formula & symmetry & system & functional & remark & result & measured \\
\hline
Y$_{3}$Co$_{2}$B$_{2}$N$_{3}$ & I4/mmm, tetragonal & - & r2SCAN & - & resistivity at 300 K of a square wire 8 nm wide in r2SCAN, with any correction for spin-orbit coupling 53.5 μΩ cm; Drude lifetime of the electrons at 300 K in r2SCAN, with any correction for spin-orbit coupling 43.0 fs; phonon-limited resistivity at 77 K by Ziman's formula in r2SCAN, with any correction for spin-orbit coupling 1.50 μΩ cm; plasma energy in r2SCAN, with any correction for spin-orbit coupling 2.21 eV; rise of the phonon-limited resistivity with temperature at 300 K in r2SCAN, with any correction for spin-orbit coupling 0.454 % per K; ratio of the highest to the lowest resistivity by direction in r2SCAN, with any correction for spin-orbit coupling 1.88 & - \\
BaMn2O4 & P21/m & - & r²SCAN+U & - & strongest infrared line 461 cm⁻¹; strength of the strongest infrared line 2028 km/mol per formula unit; strength per volume of all the infrared lines 50.17 km/mol per Å³; share of the strongest infrared line in the strength of all 41 %; highest vibration at Γ, without the longitudinal shift 635 cm⁻¹ & - \\
SrCuO$_{2}$(O$_{2}$) & P$\bar{1}$, triclinic & - & r²SCAN+U & - & largest atomic moment 0.30 μB; magnetisation 0.00 T; lead of parallel spins over the best other order -34 meV per magnetic atom & - \\
Ca$_{6}$InO$_{8}$ & Fm$\bar{3}$m, cubic & - & r²SCAN+rVV10 & - & volume 14.3 Å³/atom & - \\
Li4Cr5Ti3O16 & P2/m & - & r²SCAN+U & - & formation energy -2.66 eV/atom & - \\
HfZrC & C2/m, monoclinic & - & r2SCAN & - & formation energy -0.73 eV/atom & - \\
SrPd$_{4}$Si$_{2}$ & Cmmm, orthorhombic & (110) face & r2SCAN & - & work function 2.82 eV & - \\
α-Fe$_{2}$O(PO$_{4}$) & - & - & r²SCAN+U & - & largest atomic moment 3.89 μB; magnetisation 0.00 T; lead of parallel spins over the best other order -81 meV per magnetic atom & ordered moment 4.22 μB (for Fe, the larger of two iron sites, at 12.1 K) \\
Cu$_{7}$Al & Fm$\bar{3}$m, cubic & - & r2SCAN & - & density 8.32 g/cm³; energy above competing phases 9 meV/atom; cohesive energy 3.95 eV/atom; states at Fermi level 0.25 per eV per atom & - \\
trigonal iridium ditelluride & - & (0001) face & r²SCAN+rVV10 & - & work function 5.15 eV & IrTe2 (P-3m1): work function 5.3 eV (single crystal, (001) face, 298 K, photoemission secondary-electron edge) \\
HfZr$_{4}$N & C2/c, monoclinic & (301) face & r2SCAN & - & work function 3.14 eV & - \\
Mg2HgZnS4 & I-42m & - & HSE06 & - & calculated least direct gap 2.80 eV & - \\
Ba5Nb2O10 & Cmc21 & - & r²SCANh & - & calculated least direct gap 4.06 eV; calculated band gap with spin-orbit coupling 4.01 eV; density 5.91 g/cm³; energy above competing phases 17 meV/atom & - \\
SrIn2P2 & P63/mmc & - & r²SCANh & without LO-TO splitting & highest zone-center phonon 290 cm-1 & - \\
Rb$_{2}$TeSe$_{4}$ & C2/m, monoclinic & - & r²SCAN+rVV10 & - & density 4.57 g/cm³; energy above competing phases -26 meV/atom; cohesive energy 2.89 eV/atom & - \\
spinel LiCrGeO$_{4}$ & Imma, orthorhombic & - & r2SCAN & - & shear modulus 88 GPa; Young's modulus 220 GPa & - \\